Computed values

cubic Ba1 O6 Sr1 Ti2 in Fm-3m, #225
functional: GLLB-SC
theoretical direct gap E_g,dir: 3.803 eV
measured: Ba1 O6 Sr1 Ti2 (alloy, Pm-3m): smallest direct gap = 3.96 eV (film, optical transmittance)